Calculated properties

| Compound | Symmetry | Case | Theory | Remark | Result | measured |
|---|---|---|---|---|---|---|
| tausonite (SrTiO3) | - | - | DFT (PBEsol) | - | K_0 186 GPa | bulk modulus 172 GPa |
| Ba3Ti2O7 | Fmm2 | -1% biaxial strain in the (001) plane | PET-MAD-S 1.6 (machine-learned potential) | - | volume 14.2 Å³ per atom | - |
| 3C-SiC | - | - | r2SCAN+D4 | - | calculated minimum vertical band gap 5.061 eV | smallest direct gap 6.0 eV (3C, 298 K) |
| Pb5Se3Te2 | C2/m | +0.5% (001) biaxial strain | PET-MAD-S 1.6 (machine-learned potential) | - | strain energy 0.375 meV per atom; direction-averaged in-plane stress σ_ip (positive for tension) 0.370 GPa | - |
| HfNb2N3 | P2/m | at 15 GPa | r2SCAN meta-GGA | - | calculated VBM–CBM gap 0.00 eV | - |
| ScBiRu2O6 | R3 | - | r2SCAN+rVV10 | - | volume 11.8 Å³ per atom | - |
| Be2ZnCd3Se6 | P1 | - | WC | - | hole eff. mass (directional harmonic avg.) 0.267 m_0 | - |
| RbLiSr2Cl6 | P4/mmm | at 3 GPa | PW91 | - | calculated VBM–CBM gap 4.10 eV | - |
| Y2ScInN4 | Cmme | - | r2SCAN meta-GGA | - | electron effective mass m* 0.33 m_0 | - |
| Na6SbBi | P-6m2 | ε_[1-100] = +0.5%, uniaxial | DFT (PBE) | - | lowest zone-center optical phonon frequency (negative if imaginary) 37.02 cm^-1 | - |
| wurtzite AlSb | P63mc | -1.5% (10-10) biaxial strain | DFT (PBEsol) | doubtful | static dielectric constant κ 12.8 | unstrained AlSb (zincblende, F-43m): static permittivity 11 |
| wurtzite GaAs | P63mc | - | r2SCAN meta-GGA | - | volume 22.8 Å³ per atom | GaAs (F-43m): volume 22.59 Å³/atom (diffraction) |